How well do first-principles methods describe ZnCoP2O7 (P21/c)?

### Volume
| source | value | notes |
|---|---|---|
| r²SCAN+U | 11 Å³/atom | calculated |
| experiment | 10.92 Å³/atom | 294 K, diffraction |